CdDyLaZn (F-43m, no. 216) by SevenNet-l3i5 (machine-learned potential) -> polycrystalline longitudinal elastic wave velocity v_l 3.185 km/s, v_t (polycrystal) 1.541 km/s, Debye temperature from elastic constants 172.3 K
BiO8Si2Ta (I-4m2, no. 119), (100) facet, film thickness 10.3 Å by HSE06@PBE -> computed band-gap energy 3.86 eV
CsKAgBiI4Br2 (I-4m2) by GGA-PBEsol -> hole effective mass (harmonic mean over directions) 0.305 m_e
SnGe3Se4 (P21/m) by rev-vdW-DF2 -> cell length a 8.384 angstrom, b-axis lattice constant 4.030 angstrom, c lattice constant 12.13 angstrom, calculated density 5.505 g cm⁻³, ⟨d_NN⟩ 2.668 angstrom, interaxial angle β in the conventional cell 106.2 °
zinc-blende AlP (F-43m), neutral Al vacancy, 54-atom cell by r2SCAN meta-GGA (remark: doubtful: the moment doesn't fit the electron count, so bands are partly filled on this k-mesh) -> computed maximum bandgap in the neighbourhood of the Fermi energy 1.254 eV, computed electronic gap between occupied and empty levels 0.000 eV [measured: undoped AlP (zincblende, F-43m): band gap 2.4 eV (indirect)]
NbReSi4 (C2/m), (100) surface, 11.9 Å film by GGA-PBEsol (remark: doubtful: it includes the strain energy of another functional's geometry) -> γ_surf 2.39 J m⁻²
Cd2S3SeZn2 (P3m1, no. 156), nitrogen at the sulfur position (N_S) (site 2 of 3), substituted fraction x = 1/12 by DFT-LDA (remark: doubtful: it includes the strain energy of another functional's geometry) -> energy of substitution 2.52 eV
HfO6Sr2Zr (P4/mbm, no. 127) by PBEsol+U -> electron effective mass m* 0.68 m_e
GaS8W4 (F-43m, no. 216), (001) facet, film thickness 9.8 Å by GGA-PBEsol -> work function 4.62 eV
ZrCl4 (zirconium(IV) chloride) (P2/c, no. 13) by PBE+D3(BJ) -> calculated density 2.809 g cm⁻³, cell length a 6.324 angstrom, b-axis lattice constant 7.407 angstrom, c lattice constant 6.208 angstrom, interaxial angle β in the conventional cell 108.6 °, mean bond length at the Zr site for 6-fold coordination 2.501 angstrom [measured: density 2.8 g/cm³ (specific gravity), a = 6.361, b = 7.407, c = 6.256 Å (X-ray diffraction, on the paper's own axes)]
HfS2Se2Sn (P2/m, no. 10) by PET-OMat-S+D3(BJ) (machine-learned potential) -> bulk modulus B 38 GPa
Co8FeS4Se4 (I4/mmm, no. 139) by PET-OMat-S (machine-learned potential) -> bulk modulus B 121 GPa